Compound & Space group & System & experiment & Functional & Remark & Result \\
\hline
La$_2$PtSi$_3$ & P6/mmm & - & - & r²SCAN & - & V$_{zz}$(Pt) 30.6 ×10²¹ V/m²; Pt quadrupolar asymmetry parameter η$_Q$ 0.00; Si quadrupolar asymmetry parameter η$_Q$ 0.08 \\
ScCo$_2$Ga$_3$ & Cmcm & - & - & r2SCAN+SOC & - & magnetic anisotropy constant K 0.051 MJ/m³; magnetic anisotropy energy (MAE) 0.014 meV per magnetic atom \\
MnOF$_2$ & P$\bar{1}$ & - & - & r2SCAN+U+rVV10 shifted to the HSE06 gap & - & energy at which direct absorption first reaches 1 per micrometre 3.72 eV; calculated onset–gap separation (E$_{onset}$ − E$_{gap}$) 0.02 eV; energy at which direct absorption first reaches 10 per micrometre 4.81 eV; direct optical absorption coefficient α at λ = 589 nm 0.00 per μm; ideal solar conversion efficiency of a 0.5 micron thick PV cell without phonon-assisted absorption 0.4 % \\
Sr2FeO3 & Immm & - & Sr2FeO3 (phase not stated): Néel temperature 179 K & r²SCAN & - & AFM ordering temperature (T$_N$) 147 K; magnetic ordering temperature in the mean-field approximation 423 K; T$_{CW}$ -371 K; spin-wave bandwidth 58 meV; fastest spin-wave speed 30 km/s \\
EuRhAl$_4$Si$_2$ & P4/mmm & - & Curie-Weiss temperature 6.9 K (in the basal plane, from the magnetic susceptibility, on a single crystal) & r2SCAN+U & - & T$_{CW}$ -5.5 K \\
AgAuH$_2$F$_8$ & C2/m & recoil-free γ-ray resonance absorption by gold-197 & - & r2SCAN+rVV10 & - & quadrupole splitting (QS) at the Au site 0.23 mm/s; V$_{zz}$(Au) 2.13 ×10²¹ V/m²; Au quadrupolar asymmetry parameter η$_Q$ 0.44 \\
(Gd$_{0.25}$Y$_{0.75}$)$_2$WO$_6$ & P2$_1$2$_1$2$_1$ & random solid solution & - & r²SCAN & - & E$_{mix}$ 0.6 meV/atom; net spin magnetization 0.00 μ_B/atom \\
Cr$_2$PaMoO$_8$ & C2 & - & - & r2SCAN+U & - & magnitude of m$_s$(Cr) with SOC 2.39 Bohr magnetons; magnitude of m$_s$(Mo) with SOC 0.69 Bohr magnetons; net spin magnetic moment including spin–orbit interaction 6.99 μB per formula unit \\
MgCu2 & Fd-3m & - & C44 42.3 GPa & vdW-DF-cx & - & single-crystal elastic constant C33 139 GPa; single-crystal elastic constant C44 48.0 GPa; single-crystal elastic constant C66 48.0 GPa \\
AuScS$_2$ & C2/c & recoil-free γ-ray resonance absorption by gold-197 & - & r²SCAN & - & quadrupole splitting (QS) at the Au site -4.56 mm/s; V$_{zz}$(Au) -43.0 ×10²¹ V/m²; Au quadrupolar asymmetry parameter η$_Q$ 0.06 \\
MgSiN$_2$(010) (Pna2$_1$) deposited on C(110) (Fd$\bar{3}$m) & - & - & - & r2SCAN+rVV10 with HSE06 band edges & this method missed its lab check & valence band offset of MgSiN$_2$ with respect to C -1.18 eV; conduction band offset of MgSiN$_2$ with respect to C -0.89 eV \\
Pd9AuSn2 & P4/mmm & - & - & r²SCAN & - & V$_{zz}$(Au) 2.62 ×10²¹ V/m²; Au quadrupolar asymmetry parameter η$_Q$ 0.00; abs(C$_Q$) for Au 34.6 MHz; max. NQR freq. (Au) 17.3 MHz \\
ZnScCrO4 & Imma & - & - & r2SCAN+SOC & - & magnetic anisotropy constant K 0.016 MJ/m³; magnetic anisotropy energy (MAE) 0.0076 meV per magnetic atom \\
LiIrSn4 & I4/mcm & - & - & r²SCAN & - & V$_{zz}$(Ir) 0.29 ×10²¹ V/m²; Ir quadrupolar asymmetry parameter η$_Q$ 0.00 \\
Nb$_{14}$RuIr & Cmmm & - & - & r²SCAN & - & abs(C$_Q$) for Ir 394 MHz; max. NQR freq. (Ir) 202 MHz \\
HfRhIr & P6$_3$/mmc & recoil-free γ-ray resonance absorption by iridium-193 & - & r²SCAN & - & quadrupole splitting (QS) at the Ir site -1.34 mm/s; V$_{zz}$(Ir) -8.66 ×10²¹ V/m²; Ir quadrupolar asymmetry parameter η$_Q$ 0.00 \\
Fd-3m Si(100) on Pnma PbBr2(001) & - & - & - & r2SCAN+rVV10 with HSE06 band edges & this method missed its lab check & conduction band offset of Si with respect to PbBr$_2$ 0.00 eV \\
In$_2$AsP & P$\bar{4}$m2 & neutral v$_{\mathrm{In}}$, at the In-rich extreme & - & r2SCAN+rVV10 & ends as As on In's site beside a vacancy of As & E$_{form}$ 3.56 eV \\
ML antimonene supported on Al(110) & - & - & - & r2SCAN+rVV10 & - & shift of the vacuum level caused by the 2D overlayer 0.204 eV \\
La$_2$FeAl$_4$Ge$_2$ & I4/mmm & - & - & r2SCAN+SOC & - & local orbital moment on La for spin quantisation along the c axis -0.007 Bohr magnetons; local orbital moment on Fe for spin quantisation along the c axis 0.038 Bohr magnetons; La orbital moment for magnetization along [110] -0.010 Bohr magnetons; Fe orbital moment for magnetization along [110] 0.048 Bohr magnetons \\
SnF$_3$(110) (Fm$\bar{3}$m) deposited on C(110) (Fd$\bar{3}$m) & - & - & - & r2SCAN+rVV10 with HSE06 band edges & - & valence band offset of SnF$_3$ with respect to C -0.32 eV; conduction band offset of SnF$_3$ with respect to C -1.66 eV \\
Ba3Al2S6 & C2/c & - & - & r2SCAN+rVV10 and r2SCAN & - & effective mass of the hole polaron 3.8 m0 \\
CsSrFeF$_6$ & Imma & - & - & r2SCAN+SOC & - & μ$_{orb}$ of Fe (spins ∥ b) 0.011 Bohr magnetons; local orbital moment on Fe for spin quantisation along the c axis 0.011 Bohr magnetons \\
Ba5TaN4F2 & Amm2 & - & - & r2SCAN shifted to the HSE06 gap & - & long-wavelength index of refraction 2.50; electronic contribution to the dielectric constant 6.26; refractive index n (λ = 589 nm) 2.17; static electronic birefringence 0.151; Δn at 589 nm 0.396; energy at which direct absorption first reaches 1 per micrometre 1.17 eV \\
La$_3$Rh$_7$Ir$_2$ & R$\bar{3}$m & recoil-free γ-ray resonance absorption by iridium-193 & - & r²SCAN & - & quadrupole splitting (QS) at the Ir site -1.16 mm/s; V$_{zz}$(Ir) -7.51 ×10²¹ V/m²; Ir quadrupolar asymmetry parameter η$_Q$ 0.00 \\
Cr$_2$NiIr$_2$ & C2/m & recoil-free γ-ray resonance absorption by iridium-193 & - & r²SCAN & - & quadrupole splitting (QS) at the Ir site -0.67 mm/s; V$_{zz}$(Ir) -3.92 ×10²¹ V/m²; Ir quadrupolar asymmetry parameter η$_Q$ 0.82 \\
ScMgAu2Si2 & P-6m2 & - & - & r²SCAN & - & V$_{zz}$(Au) 6.76 ×10²¹ V/m²; Au quadrupolar asymmetry parameter η$_Q$ 0.00; abs(C$_Q$) for Au 89.4 MHz; max. NQR freq. (Au) 44.7 MHz \\
Zr$_3$Ir$_2$Zn & P4/mmm & - & - & r²SCAN & - & V$_{zz}$(Ir) -11.2 ×10²¹ V/m²; Ir quadrupolar asymmetry parameter η$_Q$ 0.00; abs(C$_Q$) for Ir 221 MHz; max. NQR freq. (Ir) 111 MHz \\
Sr$_3$Au$_4$Al$_4$ & I$\bar{4}$3m & - & - & r²SCAN & - & V$_{zz}$(Au) -21.3 ×10²¹ V/m²; Au quadrupolar asymmetry parameter η$_Q$ 0.00 \\
Ca$_8$Pt$_2$Ag & Cm & - & - & r²SCAN & - & stiffness matrix element C$_{66}$ 3.9 GPa \\
Cr$_2$NiRh$_6$ & Fmmm & - & - & r2SCAN+SOC & - & magnetic anisotropy constant K 0.50 MJ/m³; magnetic anisotropy energy (MAE) 0.12 meV per magnetic atom \\
I-42d ZnSnSb2(100) on I-42d CuInTe2(001), fit 2 & - & - & - & HSE06 & not checked against measurements & valence band offset of ZnSnSb$_2$ with respect to CuInTe$_2$ 0.03 eV; conduction band offset of ZnSnSb$_2$ with respect to CuInTe$_2$ -0.44 eV \\